{"compound": "Pb4Zr2Sb2O13", "space_group": "Imm2, #44", "method": "r²SCAN", "E_hull [meV per atom]": 0.0, "cohesive energy per atom [eV atom⁻¹]": 5.21, "theoretical density [g/cm3]": 7.95, "SOC-corrected formation energy [eV atom⁻¹]": -2.066}
{"compound": "Y4BiSb2As", "space_group": "P2/m", "method": "r²SCAN+rVV10", "As 4p partial density of states at the Fermi level per eV per As atom": 0.060}
{"compound": "Ti5MoAl2", "space_group": "I4/mmm", "method": "r²SCAN", "unsigned quadrupole coupling constant (QCC) of Al [MHz]": 5.99, "highest-frequency Al NQR line [MHz]": 1.80}
{"compound": "Ti2V3Mn", "space_group": "R-3m", "method": "r²SCAN", "remark": "metallic, and in good metals electrons carry most of the heat", "Pugh's ductility index (B/G)": 3.23, "longitudinal speed of sound [km/s]": 6.51, "shear sound velocity [km/s]": 3.05, "Debye-averaged speed of sound [km/s]": 3.43, "characteristic Debye temperature Θ [K]": 422, "amorphous limit of the lattice thermal conductivity [W m⁻¹ K⁻¹]": 1.2}
{"compound": "Zr4ON3", "space_group": "Cmmm, #65", "method": "r²SCAN", "density of states at the Fermi level [per eV per atom]": 0.34}
{"compound": "V4SiTe4", "space_group": "Pbam, #55", "method": "r²SCAN+rVV10", "Pugh's ductility index (B/G)": 1.45, "longitudinal speed of sound [km/s]": 2.98, "shear sound velocity [km/s]": 1.78, "Debye-averaged speed of sound [km/s]": 1.97, "characteristic Debye temperature Θ [K]": 206, "amorphous limit of the lattice thermal conductivity [W m⁻¹ K⁻¹]": 0.45}
{"compound": "FeCoAlGe", "space_group": "P4mm", "method": "r²SCAN", "net spin moment [μB/atom]": 0.09}
{"compound": "NbCoGa5", "space_group": "P4/mmm", "method": "r²SCAN", "average Bader charge of Nb [e]": 0.83, "average Bader charge of Co [e]": -0.55, "average Bader charge of Ga [e]": -0.06}
{"compound": "NdBrCl2", "space_group": "P21/m, #11", "method": "r²SCAN+rVV10", "electron effective mass for density of states calculations [m_e]": 1.1, "effective density of states in the conduction band at 300 K [per cm³]": 3e+19, "energy difference between the first and second conduction bands [eV]": 0.20, "effective hole mass [m_e]": 3.3, "valence-band density-of-states effective mass [m_e]": 3.5, "effective DOS N_v (T = 300 K) [per cm³]": 1.7e+20}
{"compound": "KCuHF6", "space_group": "P1", "method": "r²SCAN", "width of the fully spin-polarized energy window below the VBM [eV]": 0.04, "CBM offset between the two spin channels [eV]": 0.03}
{"compound": "CeTiGe", "space_group": "I4/mmm", "method": "r²SCAN", "principal EFG component V_zz at the Ti site [×10²¹ V/m²]": 0.78, "η_Q(Ti)": 0.88, "unsigned quadrupole coupling constant (QCC) of Ti [MHz]": 4.69, "highest-frequency Ti NQR line [MHz]": 0.920, "principal EFG component V_zz at the Ge site [×10²¹ V/m²]": 0.44, "η_Q(Ge)": 0.00}
{"compound": "TaMoS4", "space_group": "Cm, #8", "method": "r²SCAN+rVV10 shifted to the HSE06 gap", "computed onset energy in excess of the band gap E_g [eV]": 0.14, "optical absorption edge at 10 μm⁻¹ (direct transitions only) [eV]": 0.75, "optical absorption coefficient for vertical transitions at a wavelength of 589 nm [per μm]": 2.0, "photovoltaic efficiency limit of a 0.5 μm film from direct optical transitions [%]": 17.2}
{"compound": "C16H24N6O10", "space_group": "P-1, #2", "method": "r²SCAN+rVV10", "shortest C–C distance [Å]": 1.38}
{"compound": "KLiPaS3", "space_group": "P21/m", "method": "r²SCAN+rVV10", "net spin moment [μB/atom]": 0.00}
{"compound": "YCuZnSi2", "space_group": "I-4m2, #119", "method": "r²SCAN", "volume [Å3/atom]": 16.3}
{"compound": "Sc(IO3)3", "space_group": "R-3", "experimental value": "Sc(IO3)3 (P63): band gap 4.52 eV (UV-vis-NIR optical absorption edge)", "method": "HSE", "computed E_g [eV]": 5.27}